1. BaHfP2 [R-3m, #166]: HSE theoretical energy band gap 0.00 eV
2. HfTe [P4/nmm, #129], +3.6% isotropic strain within the (001) plane: r2SCAN+D3(BJ) average volume per atom 25.3 Å^3/atom
3. Fe2In [P-3m1, #164], at the lattice parameters of Fe2Al: HSE density of states within about 0.2 eV of the Fermi energy 0.256 states/eV per atom, spin polarization P close to the Fermi level -1.82 %, largest on-site spin moment 2.814 μB
4. Ga4SiC4 [P63mc], +1.5% biaxial strain in the (0001) plane: GGA-PBEsol (remark: doubtful: two programs disagree under PBEsol) strain energy Es 7.079 meV atom⁻¹
5. SnCdTe2 [P-4m2, #115]: GGA-PBEsol theoretical density 5.209 g/cc, mean nearest-neighbour distance 2.911 Å, length of lattice vector a 4.621 Å, length of lattice vector c 14.52 Å, mean distance between the tin site and the 4 closest atoms 3.062 Å
6. C6H22Br4N2Sn [P-1], at 2 GPa: RS-DDH theoretical energy band gap 6.52 eV
7. MnC18N5H16O4 [P-1, #2], uniaxial strain ε = +1.5% along [001]: LDA+U largest on-site spin moment 3.717 μB
8. AcOH [R-3m]: r²SCAN elastic stiffness constant C33 120.3 GPa, elastic stiffness constant C44 36.61 GPa, ν (Hill average) 0.274, longitudinal acoustic velocity (polycrystalline average) 4.205 km/s, S-wave velocity of the polycrystalline material 2.347 km/s, Debye temperature (elastic) 298.6 K
9. BaRu2Ga5 [Immm, #71]: r²SCAN average volume per atom 21.0 Å^3/atom
10. C7H4I2O [P2_1, #4]: r2SCAN+D3(BJ) average volume per atom 14.9 Å^3/atom
11. Ca4AgAu2Bi [R-3m]: SOGGA11 density of states within about 0.2 eV of the Fermi energy 0.425 states/eV per atom
12. Sr6As3P [Cm]: mTASK theoretical direct band gap 2.411 eV
13. BaMo2O4 [Imma, #74]: r²SCAN formation energy -2.08 eV/atom
14. Sn4Si9C [Cm, #8], uniaxial strain ε = +1.6% along [001]: BEEF-vdW strain energy Es 2.387 meV atom⁻¹, σ_uniaxial (tensile > 0) 2.175 GPa
15. Cs2RbAsF6 [Fm-3m]: PET-MAD-S 1.6 (machine-learned potential) average volume per atom 20.9 Å^3/atom
16. HfPd4Sn3 [R-3m, #166]: GGA-PBEsol formation energy -0.55 eV/atom
17. C6H8Cl4Hg2N2 [P-1, #2]: PET-MAD-S 1.6+D3(BJ) (machine-learned potential) formation energy -0.30 eV/atom
18. NbFeAs [P-62m, #189]: HSE (remark: not the ground state) theoretical energy band gap 0.00 eV
19. MgCdGe [F-43m], +2.25% uniaxial strain along [111]: r2SCAN+D3(BJ)-ATM+SOC strain energy Es 3.295 meV atom⁻¹, σ_uniaxial (tensile > 0) 2.162 GPa
20. Zn2Sb2O7 [C2/m, #12]: r²SCAN (remark: doubtful: the cell may not be fully relaxed) average electron effective mass 0.29 m_e
21. Cu2SiSeS2 [Cc, #9]: HSE average electron effective mass 0.24 m_e
22. Cs2HgSe2 [C2/m, #12], -1.2% isotropic strain within the (001) plane: r²SCAN (remark: doubtful) average volume per atom 43.6 Å^3/atom [measured: unstrained Cs2HgSe2 (Pbam): volume = 39.83 Å³/atom (100 K, diffraction)]
23. NaTlAs [C2/m, #12]: LDA average volume per atom 24.5 Å^3/atom
24. WC [P4/nmm, #129]: rVV10 average volume per atom 10.8 Å^3/atom [measured: WC (P-6m2): volume = 10.38 Å³/atom (diffraction)]